Calculated properties

the aqueous cleavage of the Si-O bond of Si(OSiH3)F2-OSiH3 (a cluster model of SiO2) by water (helped by H3PO4), 3 further explicit waters, etchant at 1 mol/L, an alternative to the lowest path found, associative path / ωB97M-V/SMD//B3LYP-D4 (remark: this method missed its lab check) / Gibbs free energy of activation ΔG‡ at 25 °C for the greatest climb from the reactants or any previously reached minimum: 67.1 kJ mol⁻¹
the reaction Al(CH3)* → Al* + CH3* on Ru(0001) / optB88-vdW//rev-vdW-DF2 (remark: the same calculation in rev-vdW-DF2 missed its lab check) / E_a from the adsorbed reactant: 0.87 eV
otherwise H-covered 4H-SiC(0001), reaction SiCl2(g) + CH3* → CH2(SiHCl2)* (insertion in a surface bond) at a surface Si atom, a neighbouring Si bears H, 0.98 nm² cell / HSE06-D3(BJ)//r2SCAN+rVV10 (remark: not checked against measurements) / pre-reaction adsorption energy, negative when bound: -0.56 eV / reaction energy from separated reactants to product: -1.73 eV
otherwise H-covered Ge(110), band of the antisymmetric Si-H stretch of SiH3 bonded to Si (one mode per cell) at the reacting site after the step Si2H6(g) → Si2H5* + H* (at two bonded surface atoms (bare Ge and bare Ge)), 1.4 nm² cell / r2SCAN+rVV10 (remark: not checked against measurements; this method's intensities are noisy on Si and Ge, and weak ones by twofold or more; the product may have lower forms) / IR intensity per cell from the dynamic dipole normal to the surface: 1.6 km/mol
Sb-substituted CoSi2(111) (Si-terminated, one Si → Sb, site depth 1.5 Å) / BEEF-vdW on rescaled rev-vdW-DF2 geometries (remark: the same calculation in rev-vdW-DF2 missed its lab check on pure metals; the thin clean slab is slightly more stable with its upper planes slid; metastable, as the impurity lies lower away from the site) / formation energy of substitutional Sb at the Si site relative to SbH3(g) − 3/2 H2(g) and Si(s): 0.37 eV / impurity segregation energy, E(this site) − E(same site type 6.1 Å deep): -0.01 eV
Cl atom adsorbed on the surface of a freestanding 1T-ZrSe2 monolayer / r2SCAN+rVV10 + SOC (remark: a shallow level, mostly set by the cell's size; depends on the cell's size; one charge is never the lowest in HSE06 (negative U); such values missed their lab check) / charge-state transition level (0/−1) referenced to the VBM: 0.15 eV / charge-state transition level (0/−1) under the CBM: 0.54 eV / (0/-1) charge transition level relative to the vacuum level: -5.68 eV
two-atom system of uncharged Ti and Ga in free space, lowest-energy electronic solution found, classical scattering integral over the repulsive part of the pair potential, energy as E_CM / scalar-relativistic MP2 (remark: not checked against measurements) / momentum-transfer cross section at 100 eV: 3.60 Å² / momentum-transfer cross section at 300 eV: 2.14 Å² / momentum-transfer cross section at 1000 eV: 1.08 Å² / momentum-transfer cross section at 3000 eV: 0.555 Å²
bare anatase TiO2(101) slab, ordered monolayer of the phosphonic acid C8H19O3P (R-PO(OH)2 → RPO3H* + H*, R = octyl, H* on a surface anion) / r2SCAN+rVV10 on rev-vdW-DF2 geometries (remark: this kind of calculation missed its lab check; at one density or more, protons moved, so the layer isn't quite the equation's product) / coverage Γ of lowest E per molecule (tested at 2.58, 3.45 and 5.17): 2.58 molecules/nm²
bare alpha-Al2O3 (0001), surface Al atom (bonded to 3 O, and to C of the adsorbate; 0.3 Å above the adsorbate-free surface's top heavy atom) beside reacted AlMe2(OiPr) (split into C4H10AlO (on Al and O) and CH3 (on Al)), surface coverage 0.73 nm⁻² / HSE06 ΔSCF on r2SCAN+rVV10 geometries (remark: its lab check passed, but had no case like this; its calibration, in a metal, may not carry over; other products may be lower) / Al 2p3/2 XPS peak position on a binding-energy scale zeroed at the adsorbate-free surface's vacuum level and calibrated with one measured line: 79.22 eV
Y,Ti-codoped polar orthorhombic (Pca2_1) Hf0.5Zr0.5O2 with Y on 6.25% and Ti on 3.12% of the cation sites and compensating vacancies on 1.56% of the O sites, unstressed, disorder represented by a single Zr15Hf14Y2TiO63 quasirandom cell / DFT-r2SCAN (remark: not checked against measurements) / mean electronic dielectric constant: 4.85
amorphous In-Ga-Zn-O (In:Ga:Zn = 3:2:1), O atom (bonded to 3 In and 1 Ga; 2.72 Å from the defect) at an O vacancy (charge 0; the missing O was bonded to 2 In and 2 Ga; nearest metals In at 1.9 Å, Ga at 2.2 Å, In at 2.3 Å, Ga at 2.4 Å and In at 2.9 Å) / DFT-r2SCAN (remark: not checked against measurements; a learned potential made the glass; with the core hole its sign may differ) / initial-state contribution to the O 1s binding energy shift from the average over O atoms in the defect-free film: 0.78 eV / initial-state O 1s core-level binding energy shift relative to the same atom in the defect-free structure: 0.11 eV
Al2O3/Al0.25Ga0.75N(0001), O atom (bonded to 3 Al at 1.82 to 1.95 Å; 5.2 Å from the defect's centre; 3.3 Å into the amorphous Al2O3 from the interface at the Ga face (0001) of Al0.25Ga0.75N) at an O vacancy (charge +2; 4.8 Å into the amorphous Al2O3 from the interface at the Ga face (0001) of Al0.25Ga0.75N) in a stack / PBEsol ΔSCF on HSE06 geometries (remark: atoms' shifts narrowly missed their lab check; one small model of the interface; the glass has partly ordered; includes a wider rearrangement of the stack) / ΔE_B(O 1s) referenced to the average line position inside the a-Al2O3 layer without the defect: 0.86 eV / initial-state component of the O 1s binding-energy shift, referenced to the average peak position inside the pristine a-Al2O3: 1.03 eV / screening contribution to the O 1s binding-energy shift with respect to the average inside the a-Al2O3 without the defect: -0.17 eV
amorphous In-Ga-Zn-O (In:Ga:Zn = 2:1:1), O atom (bonded to 1 In, 1 Ga and 1 Zn; 2.66 Å from the defect) at an O vacancy holding two H (charge +2; as one H on metal and a hydroxyl; the missing O was bonded to 2 Ga and 1 Zn; nearest metals Ga at 1.8 Å, Ga at 1.9 Å, Zn at 2.1 Å, Ga at 2.5 Å and Ga at 3.7 Å) / DFT-r2SCAN (remark: such values missed their lab check; a learned potential made the glass) / ¹⁷O quadrupole coupling C_Q (eQV_zz/h): 5.50 MHz / EFG asymmetry parameter η: 0.13
bare amorphous InGaZnO4, C atom (bonded to H, O and 2 C) of intact adsorbed AlMe2(OiPr), coverage 0.86 per nm² / HSE06 ΔSCF on r2SCAN+rVV10 geometries (remark: not checked against measurements; one small patch, and a learned potential made the glass) / C 1s BE shift from gas-phase DMAI (reference atom: C bonded to H, O and 2 C): 0.18 eV
dissociation step H2(a) → 2 H(a) over Mo(110) with an adlayer of 2.9 (CH3)3CN per nm², A = 1.75 nm² / harmonic transition-state theory on rev-vdW-DF2 (remark: this method missed its lab check on clean surfaces' barriers; an adsorbed state may be short-lived; it may split as it lands) / log10 of the forward rate coefficient in s⁻¹ at 200 °C: 12.9 / log10 of the forward rate coefficient in s⁻¹ at 300 °C: 12.9 / log10 of the forward rate coefficient in s⁻¹ at 400 °C: 12.9
O vacancy in amorphous In–Ga–Zn–O with a cation ratio In:Ga:Zn of 10:1:1, independent structural model 7 with 177 atoms / HISS (remark: a learned potential made the glass; not checked against measurements) / CTL (+2/0) depth from the CBM, most stable site at each charge: -0.04 eV
clean W(110), reaction [C5H7O2]* + MoCl5 → Cl* + [C5H7O2]MoCl4* at a full inhibitor layer of acetylacetone (enol) (bound by Hacac → C5H7O2* + ½ H2; 2.7 per nm²), 1.48 nm² surface unit cell, gas-phase pressure of 10 Pa / transition-state theory on rev-vdW-DF2//r2SCAN+rVV10 (remark: not checked against measurements; a lower path may exist; from a constrained structure, not a true saddle; other bonds change too; the product can fall back, so it assumes a further step that takes 1 s; the top may be a constrained point on the way into the layer; with estimated vibrations) / log10 of the net rate per site in s⁻¹ at 250 °C, ignoring competing reactions: -1.3 / log10 of the net rate per site in s⁻¹ at 400 °C, ignoring competing reactions: -4.1 / log10 of the net rate per site in s⁻¹ at 550 °C, ignoring competing reactions: -5.8
Ta–O bond breaking mediated by two HF in the Ta2O5 model compound TaO(OH)2-OTaO(OH)2 in water, route starting with metal binding of the new group, in 1 M pre-associated etchant with 3 extra explicit solvent waters / PBE0-D3(BJ)/SMD//B3LYP-D4 (remark: this method missed its lab check; the metal has fewer neighbors than in many solids, so may react far more easily than its film; the metal may hold too few waters; ωB97M-V's barriers on metals are below measured ones; forms with a further bridge, which can be much lower, were left out) / Gibbs free energy of activation ΔG‡ at 25 °C for the greatest climb from the reactants or any previously reached minimum: 68.1 kJ mol⁻¹ / log10 of the Eyring rate constant per bond (s⁻¹) at 25 °C and 1 M preassociated etchant: 0.9
gaseous MnI(CO)5⁻, doublet, anion of: pentacarbonyliodomanganese / ωB97X-D3(BJ) / distance between the manganese and iodine atoms: 3.181 Å / shortest centre–ligand Mn–C bond distance: 1.794 Å / longest Mn–C distance from the central atom to a ligand: 1.849 Å / smallest C–Mn–C bond angle: 89 degrees / widest angle at manganese between two Mn–C bonds: 164 degrees / smallest angle between Mn–C and Mn–I bonds at the same Mn atom: 82 degrees
gas-phase reaction ZrF(NMe2)3 → ZrF(NMe2)2 + NMe2 / ωB97M-V//PBE0-D3(BJ) (remark: not checked against measurements) / bond strength as the dissociation enthalpy at T = 298 K: 367.5 kJ mol⁻¹ / free energy change ΔG for the reaction at 298 K, 1 bar: 312 kJ mol⁻¹ / free energy change ΔG for the reaction at 500 K, 1 bar: 272 kJ mol⁻¹ / free energy change ΔG for the reaction at 700 K, 1 bar: 234 kJ mol⁻¹
pseudomorphic Al on Nb(110) / DFT-PBEsol (remark: the same calculation in r2SCAN+rVV10 missed its lab check on wetting) / per-atom energy of deposited monolayer 1 relative to the unstrained bulk metal (negative if the film wets the substrate): -0.71 eV / energy per atom to add ML 2, referenced to strain-free bulk metal: -0.05 eV / energy per atom to add ML 3, referenced to strain-free bulk metal: 0.04 eV / excess surface energy of the monolayer-covered substrate over the bare substrate, bulk-metal reference: -1.51 J/m2 / −E_ads per atom for the first monolayer, relative to free atoms (positive = bound): 4.52 eV / energy per atom to bury the first monolayer beneath the top substrate layer: 0.55 eV
the gas-phase dissociation YBr⁻ → Y + Br⁻ / ωB97M-V//ωB97X-D3(BJ) (remark: not checked against measurements; an atom's spin-orbit lowering may be too small) / fragmentation energy at 0 K: 1.82 eV
C54 TiSi2 in Fddd, Pt on Ti's site / DFT-r2SCAN (remark: not checked against measurements) / P_min, lowest principal value of the elastic dipole tensor P_ij (P > 0 for expansion): -3.9 eV / middle principal value of the elastic dipole tensor P_ij (positive = expands the crystal): -2.8 eV / P_1 (elastic dipole principal values ordered P_1 ≥ P_2 ≥ P_3, positive for dilatation of the crystal): 2.1 eV
layered Al-doped Pca2₁ HfO2, Al on 12.5% of cation sites filling adjacent cation planes ⊥ b in turn, with compensating vacancies on 3.12% of O sites, homogeneous switching, Pca2_1 → Pbcm → Pca2_1 with O crossing the cation planes, stress-free Hf28Al4O62 cell / DFT-PBEsol (remark: not checked against measurements) / ferroelectric switching energy barrier: 178.9 meV per formula unit / relative energy of the reversed state (initial state = 0, dopants not redistributed): 1.6 meV per formula unit / P_sp (half the switching charge along c): 74.5 μC/cm²
amorphous InGaO_x (In/Ga = 2/1), In atom (bonded to 6 O at 2.13 to 2.44 Å), melt-quench model no. 1, without defects / LAK on r2SCAN geometries (remark: such values missed their lab check, which had only other elements; a learned potential made the glass) / ¹¹⁵In C_Q: 187 MHz
gas-phase dissociative ionization e⁻ + Zr(NEtMe)3 → Zr(NEtMe)2 + NEtMe⁺ (rearranged) + 2 e⁻ / PBE0-D3(BJ)//ωB97X-D3(BJ) (remark: not checked against measurements; a ground state's spin is unsure) / thermochemical reaction threshold ΔE(0 K): 9.02 eV
AlNi in Pm-3m, freestanding nanowire (growth direction [110], diameter 0.86 nm), 20 atoms per unit cell, composition Al10Ni10 / DFT-r2SCAN / N(E_F): 0.609 states/(eV atom)
SiH3(OH)-adsorbed α-cristobalite SiO2 (101) surface, 4.9 single silanol groups/nm², molecular adsorption, coverage 0.61 nm⁻² / r2SCAN+rVV10 / surface deformation energy: 0.24 eV / adsorbate contribution to the deformation energy: 0.02 eV / interaction energy between the distorted adsorbate and distorted surface: -0.99 eV / adsorption energy contribution from nonlocal vdW correlation: -0.12 eV / zero-point energy change upon adsorption (ΔZPE): 0.06 eV / highest harmonic wavenumber of the adsorbate: 3396 cm^-1
AlAu2Sc in Fm-3m / DFT-PBEsol / cell parameter a: 6.509 Å [measured: a = 6.53 Å]
V_O–N complex near the a-SiO2/a-InGaZnO4 interface, model 2, 1.7 angstroms inside the SiO2 (amorphous) from interface 1 / DFT-HSE06 (remark: one site in one model; shallow levels aren't counted) / stable charge state at the a-InGaZnO4 VBM: 2 e / charge state of lowest formation energy at the conduction band minimum of amorphous InGaZnO4: -1 e
mixed-dimer (2×4) reconstruction of clean InP(001), reaction AsH2C(CH3)3(g) → AsHC(CH3)3* + H* (dissociative adsorption; AsHC(CH3)3 goes to the In atom and H to the P atom) at the two atoms of one dimer (bare In and bare P), surface supercell of 2.77 nm² / RPBE//r2SCAN+rVV10 (remark: r2SCAN+rVV10 missed its lab check on barriers) / activation energy from the adsorbed state: 0.54 eV / transition-state energy relative to the separated reactants: 0.59 eV / activation energy of the reverse reaction: 1.07 eV / effective energy barrier (largest climb from any state to any later state on the path): 0.59 eV
the aqueous cleavage of the Ge-H bond of GeH(GeH3)(OH)-H (a cluster model of germanium) by OH⁻, 3 further explicit waters, etchant at 1 mol/L, associative path / PBE0-D3(BJ)/SMD//B3LYP-D4 (remark: this method missed its lab check; the change with temperature is unreliable; ωB97M-V's barriers for Ge and SiGe are far above those from measured etch rates) / log10 of the per-bond transition state theory rate in s⁻¹ at 80 °C in 1 M etchant: -5.0